Formula; Symmetry; Case; measured; Method; Remark; Result
calcium strontium orthosilicate; #63; -; -; rigid-ion Morse (force field); "doubtful: it relaxed to a cell whose proportions differ from the given one's by over 8%; without LO-TO splitting"; highest Γ-point phonon frequency 918 cm^-1
Co2WGe2; I4/mmm; -; -; GGA-PBEsol; -; E_f 0.22 eV per atom
CrRuIrGa; #160; uniaxially strained by +2% along [11̄00]; -; r2SCAN meta-GGA; -; "E_strained − E_unstrained 6.000 meV atom⁻¹; uniaxial stress (tension positive) 6.986 GPa"
β-WB; Cmcm; +1.6% uniaxial strain along [010], other dimensions held; -; HISS+SOC; -; "density of states within about 0.2 eV of the Fermi energy 0.330 states/eV per atom; average Fermi velocity 7.555 10⁵ m/s; E_strained − E_unstrained 4.660 meV atom⁻¹; uniaxial stress (tension positive) 9.058 GPa"
Sn2VMo2Se10; P-3m1; -; -; PET-OMat-S (machine-learned potential); doubtful: it includes the strain energy of another functional's geometry; E_f -0.33 eV per atom
copper indium telluride; #31; -; "CuInTe2 (I-42d): longitudinal speed of sound = 3.52 km/s (at room temperature, by ultrasonic pulse-echo, on a polycrystal), transverse speed of sound = 1.853 km/s (polycrystal, 295 K, ultrasonic pulse-echo); CuInTe2 (chalcopyrite, I-42d): Young's modulus = 64 GPa (ultrasound); CuInTe2 (I-42d): Poisson's ratio = 0.313"; r2SCAN meta-GGA; -; "shear modulus (VRH average) 19.59 GPa; Young's modulus (Voigt–Reuss–Hill average) 51.62 GPa; energy per atom referenced to the I4̄2d structure 51.85 meV atom⁻¹; isotropic Poisson ratio (VRH) 0.317; longitudinal acoustic velocity (polycrystalline average) 3.520 km/s; polycrystalline shear wave velocity 1.822 km/s"
Mg₃Al₂O₆; #160; -; -; GW (G₀W₀@HSE06); -; calculated E_gap 6.52 eV
Zn6S5Se; R3m; -; -; GGA-PBEsol; -; mh* (harmonic average over directions) 0.403 m_e
Zr₃TaC₂; #6; -; -; MACE-MPA-0 (machine-learned potential); -; average volume per atom 16.1 Å³/atom
Ba₂ScAuS₆; #225; -; -; r2SCAN meta-GGA; -; average volume per atom 23.9 Å³/atom
neptunium trichloride; #176; -; -; revM06; -; maximum local spin moment 3.984 μ_B
RhLi₇; #225; strained +1.12% in shear between [001] and [110]; -; HSE12s; -; density of states within about 0.2 eV of the Fermi energy 0.345 states/eV per atom
CsSnBiBr₆; #162; -; -; PBEsol+D3(BJ); doubtful: it includes the strain energy of another functional's geometry; E_f -1.17 eV per atom
MgV2O4; R3m; -; -; PET-OMat-S (machine-learned potential); not the ground state; "elastic stiffness constant C44 53.06 GPa; isotropic Poisson ratio (VRH) 0.344; longitudinal acoustic velocity (polycrystalline average) 7.631 km/s; polycrystalline shear wave velocity 3.726 km/s; elastic Debye temperature θD 556.4 K"
S; P3221; at 1.5 GPa; S (Fddd) at ambient pressure: band gap = 2.6 eV (300 K); evGW0@r2SCAN; -; calculated E_gap 3.73 eV
low cristobalite (silica); -; -; SiO2 (P42/mnm): optical gap = 8.75 eV (single crystal, 290 K, optical absorption threshold); GGA-PBEsol; -; calculated minimum direct band gap 5.571 eV